Simulation summary

[PBE0] tialite (aluminum titanate), indium-on-aluminum substitution, on 1 of 12 sublattice sites: theoretical widest DOS gap near the Fermi level E_F = 5.600 eV, theoretical gap between the highest occupied and lowest unoccupied levels = 5.600 eV
[optB86b-vdW] Zr3GeO8 [I-42m], rhenium-on-germanium substitution, on 1 of 4 sublattice sites: theoretical widest DOS gap near the Fermi level E_F = 2.513 eV, theoretical gap between the highest occupied and lowest unoccupied levels = 0.000 eV
[B1WC] hafnium germanate (HfGeO4) [P4/nbm], neutral oxygen vacancy, 48-atom supercell: theoretical widest DOS gap near the Fermi level E_F = 4.059 eV, theoretical gap between the highest occupied and lowest unoccupied levels = 4.059 eV
[HSE] triuranium octoxide (U3O8) [Cmcm] (remark: doubtful): theoretical widest DOS gap near the Fermi level E_F = 2.224 eV; vs observed: U3O8 (Amm2): band gap 1.89 eV (film, UV-vis spectroscopy)
[sX-LDA] Cu2SiTe3 [Fdd2], germanium-on-silicon substitution, on 1 of 4 sublattice sites: theoretical widest DOS gap near the Fermi level E_F = 0.359 eV, theoretical gap between the highest occupied and lowest unoccupied levels = 0.359 eV
[GGA-PBEsol] ZrGe4SiN8 [R3m], neutral nitrogen vacancy (next to 3 Ge and 1 Si), 28-atom supercell (remark: doubtful): theoretical widest DOS gap near the Fermi level E_F = 0.594 eV
[GGA-PBEsol] Ga2In4P5As [Pm]: theoretical widest DOS gap near the Fermi level E_F = 0.482 eV, theoretical gap between the highest occupied and lowest unoccupied levels = 0.482 eV
[r2SCAN+D3(BJ)-ATM] B-Ta2O5 [C2/c], Ag substituting for Ta, 1 in 8: theoretical widest DOS gap near the Fermi level E_F = 2.520 eV, theoretical gap between the highest occupied and lowest unoccupied levels = 0.696 eV; vs observed: undoped Ta2O5 (phase not stated): band gap 4.2 eV (300 K)
[HSE] Sr2FeO3 [Immm], neutral Fe vacancy, 30-atom cell: theoretical widest DOS gap near the Fermi level E_F = 1.978 eV, theoretical gap between the highest occupied and lowest unoccupied levels = 1.978 eV, total spin moment per cell = 14 Bohr magnetons, maximum atom-resolved spin moment = 3.487 Bohr magnetons
[HSE] Zn2Mo3O8 [P63mc], Pb substituting for Mo, 1 in 6 (remark: doubtful: this method may have relaxed the cell to another structure than the given one): theoretical widest DOS gap near the Fermi level E_F = 0.745 eV, theoretical gap between the highest occupied and lowest unoccupied levels = 0.745 eV; vs observed: undoped Zn2Mo3O8 (polar hexagonal A2Mo3O8 (kamiokite type), P63mc): band gap 1.75 eV (single crystal, optical transmittance)
[r²SCAN] In4GaAl3Sb8 [P1], neutral In vacancy (site 3 of 4), 32-atom cell: theoretical widest DOS gap near the Fermi level E_F = 0.635 eV, theoretical gap between the highest occupied and lowest unoccupied levels = 0.000 eV
[HSE] alpha-As2Te3 [C2/m], Mn substituting for Te (site 3 of 3), 1 in 18 (remark: doubtful: the moment doesn't fit the electron count, so bands are partly filled on this k-mesh): theoretical widest DOS gap near the Fermi level E_F = 0.359 eV, theoretical gap between the highest occupied and lowest unoccupied levels = 0.000 eV, total spin moment per cell = 4 Bohr magnetons, maximum atom-resolved spin moment = 4.337 Bohr magnetons; vs observed: undoped As2Te3 (C2/m): band gap 1.0 eV (298 K)
[HSE] ferroelectric orthorhombic hafnium oxide, fluorine-on-oxygen substitution (4-fold site), on 1 of 16 sublattice sites: theoretical widest DOS gap near the Fermi level E_F = 5.706 eV, theoretical gap between the highest occupied and lowest unoccupied levels = 0.000 eV; vs observed: undoped HfO2 (phase not stated): band gap 5.5 eV
[HSE] Ga2Al2PAs3 [Fmm2], Te substituting for As (site 1 of 2), 1 in 12: theoretical widest DOS gap near the Fermi level E_F = 1.852 eV, theoretical gap between the highest occupied and lowest unoccupied levels = 0.000 eV
[HISS] WSTe, two-dimensional (2D) nanosheet: theoretical widest DOS gap near the Fermi level E_F = 1.868 eV, theoretical gap between the highest occupied and lowest unoccupied levels = 1.868 eV
[HSE] HfSiO4 [I41/amd]: theoretical widest DOS gap near the Fermi level E_F = 7.154 eV, theoretical gap between the highest occupied and lowest unoccupied levels = 7.154 eV; vs observed: HfSiO4 (amorphous): band gap 6.0 eV
[PBE0] Ag2HgO4 [I41/a], neutral Ag vacancy, 28-atom cell (remark: doubtful): theoretical widest DOS gap near the Fermi level E_F = 1.318 eV, theoretical gap between the highest occupied and lowest unoccupied levels = 1.318 eV
[GGA-PBEsol] Ga3In5P4As4 [Cm]: theoretical widest DOS gap near the Fermi level E_F = 0.224 eV, theoretical gap between the highest occupied and lowest unoccupied levels = 0.224 eV
[HSE] cubic pyrochlore calcium pyrotantalate, selenium-on-oxygen substitution (next to 2 Ta), on 1 of 28 sublattice sites: theoretical widest DOS gap near the Fermi level E_F = 3.031 eV, theoretical gap between the highest occupied and lowest unoccupied levels = 3.031 eV
[HSE] MnAg2MgO4 [P2/m]: theoretical widest DOS gap near the Fermi level E_F = 1.370 eV, theoretical gap between the highest occupied and lowest unoccupied levels = 1.370 eV, maximum atom-resolved spin moment = 3.044 Bohr magnetons
[HSE] AlIn4P4Sb [Cm], neutral interstitial aluminum, 30-atom supercell: theoretical widest DOS gap near the Fermi level E_F = 0.346 eV, theoretical gap between the highest occupied and lowest unoccupied levels = 0.000 eV
[HISS+SOC] Ga2Os [Fddd], aluminum-on-gallium substitution, on 1 of 24 sublattice sites: theoretical widest DOS gap near the Fermi level E_F = 1.431 eV, theoretical gap between the highest occupied and lowest unoccupied levels = 1.431 eV
[DD-RSH-CAM] wolframite indium tantalate [P2/c]: theoretical widest DOS gap near the Fermi level E_F = 6.616 eV, theoretical gap between the highest occupied and lowest unoccupied levels = 6.616 eV
[HSE] Na4H12N8C8O11F [Cm] (remark: doubtful): theoretical widest DOS gap near the Fermi level E_F = 2.173 eV